Simulation summary

Mn4AlSnC2(11-20) in P-6m2, t_film = 4.4 Å by HISS (remark: not the ground state; doubtful: it includes the strain energy of another functional's geometry) -> surface energy 1.3 J/m2
BaCaMgZn in F-43m, neutral Ba-on-Ca antisite, 32-atom cell by HSE06 -> density of states within about 0.4 eV of the Fermi level 0.727 states/eV per atom
Sc2CdSnO6 in R3, neutral Sn-on-Cd antisite, periodic cell with 40 atoms by HISS -> computed gap between filled and empty levels 2.911 eV
Co3Ni3Cu4 in P3m1 by OFR2 -> density of states within about 0.4 eV of the Fermi level 0.808 states/eV per atom, spin polarisation near the Fermi level -46.97 %, largest spin moment on one atom 1.800 μB
BiPS in P1 by r2SCAN+D3(BJ) (remark: doubtful: the cells may differ in a second way, such as a distortion that only some of them made, so their differences needn't come from the stated change) -> volume 25 Å³/atom
Si2S3 in R-3 by r2SCAN+rVV10 -> volume 20 Å³/atom
Mg2CoWO6 in R3 by PBEsol -> largest spin moment on one atom 2.448 μB
Co2Cu2Ni in C2/m by PET-OMat-S (machine-learned potential) -> volume 11 Å³/atom
Ga2AlAs3(100) in C2, t_film = 12.0 Å by PBEsol -> electron affinity 4.2 eV
Ti3Ir2CuGaAl2(010) in Amm2, t_film = 18.6 Å by r2SCAN -> density of states within about 0.2 eV of the Fermi level 0.523 states/eV per atom
Ti3Ru2 in P4/mmm, (110) surface, 4.3 Å film by PBEsol -> density of states within about 0.2 eV of the Fermi level 0.832 states/eV per atom
NiAuSn2(100) in Pmmn, t_film = 5.8 Å by LDA (remark: doubtful: it includes the strain energy of another functional's geometry) -> surface energy 0.9 J/m2
V10MnCuSi4 in I-42m by r2SCAN -> energy of formation -0.4 eV/atom
TiCo in Pnma, neutral Ti vacancy defect, supercell of 32 atoms, under cobalt-rich conditions by MACE-MPA-0 (machine-learned potential) -> defect formation energy 2.3 eV
Ba6TiO8 in Fm-3m by SevenNet-l3i5+D3(BJ) (machine-learned potential) -> Poisson's ratio (Hill average) 0.267, longitudinal speed of sound in a polycrystal 4.934 km/s, transverse speed of sound in a polycrystal 2.780 km/s, elastic Debye temperature 336.1 K
La2PtPd, (11-20)-oriented film, ~8 Å thick ({110} of the parent cubic lattice), outermost La replaced by Lu by rev-vdW-DF2 -> computed band gap 0.0 eV
CrAuF6 in R-3 by PBEsol (remark: doubtful: the cell isn't fully relaxed) -> largest spin moment on one atom 1.543 μB
Ca2Ni3CuGa4 in P-4m2, neutral Ni vacancy defect (4-fold site), periodic cell with 30 atoms by r2SCAN -> mean outward shift of the defect site's first shell of neighbours -0.079 Å, largest shift of a host atom 0.205 Å
Y4SiGeS2(100) in I-4m2, t_film = 14.1 Å by HSE06 -> computed band gap 0.0 eV
ZrCoSi in Pnma, (010) surface, 5.7 Å film by PBEsol -> density of states within about 0.2 eV of the Fermi level 0.778 states/eV per atom
thallium cobalt trichloride(10-10) in P6_3/mmc, t_film = 5.9 Å by HSE06 (remark: doubtful: this k-mesh is coarse for a metal) -> electron affinity 3.2 eV
Zn3STe2 in P63mc, neutral S-on-Te antisite (site 1 of 2), 36-atom cell, from the pure elements by r2SCAN -> defect formation energy -0.8 eV
Zr3Zn2O in P4132, (001) surface, 5.4 Å film by HSE06 (remark: doubtful: it includes the strain energy of another functional's geometry) -> surface energy 1.8 J/m2
TiRh3 in P6_3/mmc by PBEsol -> volume 14 Å³/atom; vs expt.: TiRh3 (Pm-3m): volume = 13.96 Å³/atom (diffraction)